Simulation summary

## Ca5Ga2As6 (space group Pbam, orthorhombic), -2.4% biaxial strain in the (100) plane
GGA-PBEsol results
energy relative to the unstrained structure: 11.68 meV per atom
average of the two in-plane principal stresses (tension taken as positive): -3.367 GPa

## SrSnTi2O6 (space group Amm2, orthorhombic)
r2SCAN meta-GGA results
V/N: 12 Å^3/atom

## CoZnSn8 (space group C222, orthorhombic)
GGA-PBEsol results
electronic DOS in a window of about ±0.2 eV centered on the Fermi energy: 0.478 states/eV per atom

## W3Ag (space group Cmmm, orthorhombic), at 4.5 GPa
GGA-PBEsol results
V/N: 16 Å^3/atom

## tetragonal ZrAl3
r2SCAN meta-GGA results
electronic DOS in a window of about ±0.2 eV centered on the Fermi energy: 0.253 states/eV per atom
melting point: 1900 K
lab value: melting point = 1853 K

## GaAlNSb (space group Pmc21, orthorhombic)
PET-OMat-S (machine-learned potential) results
remark: without LO-TO splitting
ω_max(Γ): 647 cm^-1

## RhCo (space group R-3m)
DFT-LDA results
remark: doubtful
V/N: 12 Å^3/atom

## Fe4CoO5 (space group I4/mmm, tetragonal)
MACE-MPA-0 (machine-learned potential) results
remark: without LO-TO splitting
ω_max(Γ): 409 cm^-1